Computed values

Within DFT-PBEsol, the Sb_Al defect in TiCu₂Al in Fm3̄m (site fraction 1/8) is found to have a unit-cell parameter a of 5.990 Å, a mean dopant-site bond length (CN = 8) of 2.702 Å and a relative change in volume per atom of 1.680 %. The Cu_Co defect (14-fold site) in Co₆Al₅Ge in Cmmm (Cu doping level: 16.7%) was studied in DFT (r2SCAN), where its unit-cell parameter a equals 4.045 Å, its lattice parameter b equals 12.10 Å, its c lattice constant equals 5.764 Å, its mean dopant-site bond length (CN = 14) equals 2.664 Å and its relative change in volume per atom equals 3.216 %. The Y_Bi defect (site 1 of 2) in SrBi₂O₄ in C2/m (Y doping level: 25%) was studied in r2SCAN+rVV10, where its unit-cell parameter a equals 20.09 Å, its lattice parameter b equals 4.175 Å, its c lattice constant equals 5.706 Å, its mean dopant-site bond length (CN = 4) equals 2.224 Å and its relative change in volume per atom equals -3.768 %. The In_Ga defect in GaAl₃As₃Sb in Amm2 (In doping level: 12.5%) was studied in hybrid DFT (HSE06), where its unit-cell parameter a equals 4.115 Å, its lattice parameter b equals 8.235 Å, its c lattice constant equals 11.64 Å, its mean dopant-site bond length (CN = 4) equals 2.654 Å and its relative change in volume per atom equals 0.601 %. Within DFT (r2SCAN), the Cl_O defect in Y₃O in R3̄c (site fraction 1/8) is found to have a unit-cell parameter a of 6.252 Å, a c lattice constant of 17.05 Å, a mean dopant-site bond length (CN = 6) of 2.688 Å and a relative change in volume per atom of 3.076 %. Fe₃Co₂PtNi₆ in Pmm2 was studied in DFT (r2SCAN), where its unit-cell parameter a equals 3.556 Å, its lattice parameter b equals 3.587 Å and its c lattice constant equals 10.67 Å. Within DFT (r2SCAN), the Zn_Ni defect (4-fold site) in CuNi₅Te₈ in I4̄m2 (site fraction 1/10) is found to have a unit-cell parameter a of 7.646 Å, a c lattice constant of 10.83 Å, a mean dopant-site bond length (CN = 4) of 2.624 Å and a relative change in volume per atom of 2.471 %. Within DFT (r2SCAN), the Hg_Zn defect (site 1 of 5) in MgZn₅SeTe₅ in P1 (site fraction 1/10) is found to have a unit-cell parameter a of 4.321 Å, a lattice parameter b of 7.117 Å, a c lattice constant of 11.47 Å, a mean dopant-site bond length (CN = 4) of 2.778 Å and a relative change in volume per atom of 1.850 %. The As_Se defect (site 3 of 3) in Mg₂CdSe₃ in Cc (As doping level: 5.56%) was studied in DFT (r2SCAN), where its unit-cell parameter a equals 7.402 Å, its lattice parameter b equals 12.62 Å, its c lattice constant equals 7.421 Å, its mean dopant-site bond length (CN = 4) equals 2.634 Å and its relative change in volume per atom equals 0.295 %. Within DFT-PBEsol, PdRhNi2AsP in P4mm is found to have a unit-cell parameter a of 3.551 Å, a c lattice constant of 6.032 Å, a D_calc of 9.445 g/cc, an average nearest-neighbour interatomic distance of 2.291 Å, a ⟨d_NN⟩ for Rh of 2.252 Å and a ⟨d_NN⟩ for Pd of 2.378 Å. Within DFT (r2SCAN), Hg substituting for Ga in Ti4GaC2S in P-6m2 (1 in 4) is found to have a unit-cell parameter a of 3.141 Å, a c lattice constant of 12.38 Å, a mean dopant-site bond length (CN = 12) of 3.014 Å and a relative change in volume per atom of 1.270 %. The Pt_Bi defect in rhombohedral Bi₂Se₃ (site fraction 1/14) was studied in r2SCAN+rVV10, where its unit-cell parameter a equals 4.122 Å, its c lattice constant equals 29.00 Å, its mean dopant-site bond length (CN = 6) equals 2.592 Å and its relative change in volume per atom equals -2.023 %. Within hybrid DFT (HSE06), the C_Si defect in ZrSiO₄ in I4₁/amd (C doping level: 12.5%) is found to have a unit-cell parameter a of 6.601 Å, a c lattice constant of 5.900 Å, a mean dopant-site bond length (CN = 4) of 1.408 Å and a relative change in volume per atom of -1.676 %. ordered In₀.₂₅Al₀.₇₅N in Pm was studied in DFT (r2SCAN), where its unit-cell parameter a equals 5.189 Å, its lattice parameter b equals 3.195 Å, its c lattice constant equals 5.591 Å and its β (conventional cell) equals 90.31 °. Within DFT (r2SCAN), the Cr_Mo defect in K₂BaMo₂O₈ in R3̄m (site fraction 1/4) is found to have a unit-cell parameter a of 5.933 Å, a c lattice constant of 21.42 Å, a mean dopant-site bond length (CN = 4) of 1.660 Å and a relative change in volume per atom of -2.201 %. Ni substituting for V in Mg2VO4 in Fd-3m (1 in 4) was studied in DFT-PBEsol, where its unit-cell parameter a equals 8.341 Å, its mean dopant-site bond length (CN = 4) equals 1.925 Å and its relative change in volume per atom equals 0.476 %. The Rb_Sr defect in Sr-åkermanite (Sr₂MgSi₂O₇) (site fraction 1/8) was studied in DFT (r2SCAN), where its unit-cell parameter a equals 8.065 Å, its c lattice constant equals 5.193 Å, its mean dopant-site bond length (CN = 8) equals 2.864 Å and its relative change in volume per atom equals 1.867 %. F substituting for O in Na2H4AlO4Cl in P4/nmm (1 in 16) was studied in DFT-PBEsol, where its unit-cell parameter a equals 7.659 Å, its c lattice constant equals 4.997 Å, its average distance from the dopant atom to the nearest neighboring atom equals 1.277 Å and its relative change in volume per atom equals 3.721 %. Within DFT-PBEsol, CaAg2In2 in Fmmm is found to have a unit-cell parameter a of 6.084 Å, a lattice parameter b of 6.103 Å and a c lattice constant of 25.03 Å. In4GaAl2As7 in P1 was studied in DFT-PBEsol, where its unit-cell parameter a equals 4.175 Å, its lattice parameter b equals 7.220 Å and its c lattice constant equals 12.53 Å. The C_N defect (next to 2 In, 3 Sc and 1 Y) in Y₃Sc₂InN₆ in Cm (site fraction 1/12) was studied in DFT (r2SCAN), where its unit-cell parameter a equals 17.28 Å, its lattice parameter b equals 3.358 Å, its c lattice constant equals 5.859 Å, its mean dopant-site bond length (CN = 6) equals 2.352 Å and its relative change in volume per atom equals 1.061 %. Sc3Pd2Al3Si in P31m was studied in DFT (r2SCAN), where its unit-cell parameter a equals 7.100 Å and its c lattice constant equals 3.614 Å. Within DFT (r2SCAN), Ge substituting for P (site 5 of 5) in InGa2B2P5 in R3m (1 in 15) is found to have a unit-cell parameter a of 3.639 Å, a c lattice constant of 46.43 Å, an average distance from the dopant atom to the nearest neighboring atom of 2.032 Å and a relative change in volume per atom of 0.106 %. Within r2SCAN+D3(BJ), the As_Te defect (next to 3 Ti) in TiPtTe₄ in P3̄m1 (site fraction 1/16) is found to have a unit-cell parameter a of 3.927 Å, a c lattice constant of 11.72 Å, a mean dopant-site bond length (CN = 3) of 2.526 Å and a relative change in volume per atom of -1.542 %. Within HSE06+D3, the Te_Br defect in ZrSe₂Br₂ in C2/m (site fraction 1/12) is found to have a unit-cell parameter a of 6.792 Å, a lattice parameter b of 12.46 Å, a c lattice constant of 7.277 Å, a mean dopant-site bond length (CN = 2) of 2.952 Å and a relative change in volume per atom of 1.232 %. Within DFT (r2SCAN), the Al_Ni defect in MoRu₂Ni in P4/mmm (site fraction 1/8) is found to have a unit-cell parameter a of 3.840 Å, a c lattice constant of 3.622 Å, a mean dopant-site bond length (CN = 12) of 2.707 Å and a relative change in volume per atom of 0.971 %. Within DFT-PBEsol, UCuPO in P4/nmm is found to have a unit-cell parameter a of 3.700 Å, a c lattice constant of 8.141 Å, a D_calc of 10.38 g/cc, an average nearest-neighbour interatomic distance of 2.317 Å and a smallest interatomic separation of 2.287 Å. Experiment gives it a = 3.793 Å. Within DFT (r2SCAN), Ni substituting for Zn in Ag5ZnSb in P4/mmm (1 in 4) is found to have a unit-cell parameter a of 4.027 Å, a c lattice constant of 8.233 Å, a mean dopant-site bond length (CN = 12) of 2.825 Å and a relative change in volume per atom of -0.808 %. Within DFT (r2SCAN), the Cs_Rb defect (6-fold site) in Rb₃RhH₆ in Fm3̄m (site fraction 1/12) is found to have a unit-cell parameter a of 8.747 Å, a mean dopant-site bond length (CN = 6) of 2.722 Å and a relative change in volume per atom of 1.814 %. The Na_In defect (11-fold site) in Ni₂In₃ in P3̄m1 (site fraction 1/27) was studied in DFT (r2SCAN) (remark: doubtful: the k-mesh, or the interpolation on it, may be too coarse), where its unit-cell parameter a equals 4.375 Å and its c lattice constant equals 5.322 Å. Within DFT (r2SCAN), Au2AgAl in P4/mmm is found to have a unit-cell parameter a of 3.101 Å and a c lattice constant of 6.941 Å. SrAuP in P6̄m2 was studied in DFT (r2SCAN), where its unit-cell parameter a equals 4.303 Å, its c lattice constant equals 4.350 Å, its D_calc equals 7.513 g/cc, its average nearest-neighbour interatomic distance equals 2.757 Å and its smallest interatomic separation equals 2.484 Å.